{"formula": "Hf3VAlSi3 (hafnium vanadium aluminum silicide)", "sg": "Pm, no. 6", "xc": "PET-OMAD-S (machine-learned potential)", "modulus of rigidity (Hill average) [GPa]": 82.90, "Young's modulus E in the Hill approximation [GPa]": 208.3}
{"formula": "RuCo intermetallic", "sg": "P-3m1, no. 164", "xc": "PBE", "Drude ħω_p (c-axis component) [eV]": 6.549, "⟨ρλ⟩ (orientational average) [10⁻¹⁶ Ω m²]": 5.570, "product of resistivity and electron mean free path in the ab plane [10⁻¹⁶ Ω m²]": 5.975, "c-axis resistivity–mean free path product [10⁻¹⁶ Ω m²]": 4.906}
{"formula": "In2AlN3", "sg": "Imm2", "xc": "PBEsol", "cell volume per atom [Å3/atom]": 13.6}
{"formula": "In3PAsN", "sg": "Pm, no. 6", "xc": "MACE-MPA-0 (machine-learned potential)", "bulk elastic modulus [GPa]": 72}
{"formula": "MoNiSi (molybdenum nickel silicide)", "sg": "F-43m, no. 216", "xc": "PBEsol", "C12 [GPa]": 169.2, "C44 [GPa]": 46.28, "maximum atom-resolved spin moment [μ_B]": 0.723, "ν (Hill average)": 0.394, "polycrystalline longitudinal elastic wave velocity v_l [km s⁻¹]": 6.026, "transverse acoustic velocity v_T in polycrystalline form [km s⁻¹]": 2.523}
{"formula": "Nb2WCN2", "sg": "I4mm", "xc": "SevenNet-l3i5 (machine-learned potential)", "remark": "without LO-TO splitting", "top zone-centre optical mode [cm^-1]": 758}
{"formula": "VNbC2 (vanadium niobium carbide)", "sg": "P-6m2, no. 187", "case": "-2% biaxial strain in the (0001) plane", "xc": "PET-OMat-S (machine-learned potential)", "minimum optical phonon frequency ω_min at the Γ point (imaginary modes negative) [cm^-1]": 187.0}
{"formula": "AlTaO4 (aluminum tantalum oxide)", "sg": "I41md, no. 109", "xc": "HSE06@PBE", "calculated minimum direct energy gap [eV]": 4.617}
{"formula": "Ti2N (titanium nitride)", "sg": "P-3m1, no. 164", "experiment": "Ti2N (I41/amd): volume = 12.58 Å³/atom (diffraction)", "xc": "LDA", "cell volume per atom [Å3/atom]": 11.8}
{"formula": "GaAlN2", "sg": "P3m1", "case": "-0.8% biaxial strain in the (10-10) plane", "xc": "HSE06@PBE", "calculated minimum direct energy gap [eV]": 3.942}
{"formula": "BiSbSeTe2", "case": "free-standing 2D crystal, +1.5% uniaxial strain in its plane, at right angles to a shortest lattice vector", "xc": "GLLB-SC", "CBM effective mass [m_e]": 0.11}
{"formula": "V2SSeTe2", "sg": "Cm, no. 8", "xc": "rVV10", "average of the 6 shortest interatomic distances from the V site [Å]": 2.599}